At the DFT-HSE06 level, a tetragonal barium chromium oxide BaCrO4(100) slab [No. 141] (7.8 Å thick layer) shows a theoretical smallest direct gap of 4.322 eV. Experiment gives bulk BaCrO4 (Pnma) a band gap of 2.6 eV. At the DFT-r2SCAN level, a rhombohedral rubidium bismuth fluoride RbBiF6(11-20) slab [No. 148] (15.7 Å thick layer) shows a theoretical smallest direct gap of 3.857 eV. According to DFT-HSE06, cubic thallium chloride TlCl [No. 225] has a theoretical smallest direct gap of 3.329 eV. When TlCl (CsCl structure, Pm-3m) is measured, the smallest direct gap is 3.41 eV (4.2 K, X6+ to X6-). At the DFT-HSE06 level, a monoclinic strontium vanadium oxide SrV2O6(110) slab [No. 12] (10.0 Å thick layer) (remark: doubtful: the cells may differ in a second way, such as a distortion that only some of them made, so their differences needn't come from the stated change) shows a theoretical smallest direct gap of 4.167 eV. At the WC level, Li4OBr2 [I4/mmm] shows a theoretical smallest direct gap of 4.616 eV. At the TASK level, a monoclinic Ga3PAs2(010) slab [No. 9] (17.8 Å thick layer) shows a theoretical smallest direct gap of 1.887 eV. At the DFT-PBEsol level, a tetragonal Ag2MgSiS4(100) slab [No. 121] (8.2 Å thick layer) shows a theoretical smallest direct gap of 1.022 eV. At the DFT-HSE06 level, the (100) surface of Ba4SbTe2Br [I4/mmm] (13.8 Å film) shows a theoretical smallest direct gap of 1.338 eV. According to DFT (LDA), an orthorhombic SnIn2TeO8(010) slab [No. 65] (3.5 Å thick layer) has a theoretical smallest direct gap of 0.922 eV. According to HSE06+D3, hexagonal BiSeBr [No. 186] has a theoretical smallest direct gap of 2.018 eV. Experiment gives BiSeBr (Pnma) a smallest direct gap of 1.54 eV (film, room-temperature photoluminescence peak). According to HSE06+D3, a free-standing 2D crystal of monoclinic copper zirconium sulfide Cu2ZrS3 [No. 11] (thickness of 2 layers) (remark: doubtful: the cells may differ in a second way, such as a distortion that only some of them made, so their differences needn't come from the stated change) has a theoretical smallest direct gap of 1.462 eV. At the HISS level, the (11-20) surface of HgAsP [R3m] (5.1 Å film) shows a theoretical smallest direct gap of 1.757 eV. According to r2SCAN+rVV10, a sheet of B2NAs [C2] (2 layers) has a theoretical smallest direct gap of 1.811 eV. According to DFT-HSE06, a monoclinic PbAgAsS3(001) slab [No. 14] (3.6 Å thick layer) has a theoretical smallest direct gap of 2.567 eV. According to DFT-HSE06, the (100) surface of NaLiTe [P4/nmm] (6.7 Å film) has a theoretical smallest direct gap of 2.494 eV. At the DFT-HSE06 level, a monoclinic HfCu2Se2Te(110) slab [No. 12] (7.7 Å thick layer) shows a theoretical smallest direct gap of 2.046 eV.